Calculated properties

Compound, Space group, System, experimental value, Theory, Remark, Result
copper antimony diselenide, No. 160, -, -, GGA-PBEsol, -, electronic DOS in a window of about ±0.2 eV centered on the Fermi energy 0.477 states/eV per atom; mean magnitude of the group velocity on the Fermi surface 4.530 10⁵ m/s
Ti2SSe3, No. 156, -, -, optB88-vdW, -, second-order elastic constant C44 4.85 GPa; Poisson's ratio νH in the Hill approximation 0.313
SnPtS2Se2, -, sheet, -, HSE03, -, ionization potential (IP) 6.53 eV
WCrO6, -, "2D sheet, in-plane strain: +1%, biaxial", -, GGA-PBE, -, average nearest-neighbor distance 1.727 Å; geometric thickness (center to center of the outermost atoms) 6.123 Å; smallest first-neighbour distance of chromium 1.576 Å; first-shell Cr bond distance (max.) 1.600 Å
Hf3ZrSe3STe4, No. 8, uniaxial [010] strain of -0.8%, -, PBE+D3(BJ), -, atomic volume 26.2 Å^3/atom
CsTiSSe, Pmm2, -, -, PET-OMat-S (machine-learned potential), -, atomic volume 34.6 Å^3/atom
BaCaTi2O6, Amm2, -0.5% biaxial strain in the (001) plane, -, LDA, -, calculated E_gap 1.98 eV
WMoS3Se, No. 156, -, -, optB88-vdW, -, E_form -0.97 eV atom⁻¹
hafnium monosilicide, No. 65, -, -, optB88-vdW, without LO-TO splitting, highest Γ-point phonon frequency 313 1/cm
rutile germanium(IV) oxide, -, under 12 GPa pressure, GeO2 (P42/mnm) at ambient pressure: volume 9.20 Å³/atom (diffraction), PBEsol+D3(BJ), -, atomic volume 9.0 Å^3/atom
NbMoO5, No. 38, uniaxial [001] strain of -0.5%, -, GGA-PBE, -, net magnetic moment μ 0.06 Bohr magnetons per atom
IrCo2Al, No. 123, -, -, SCAN, doubtful, net magnetic moment μ 0.74 Bohr magnetons per atom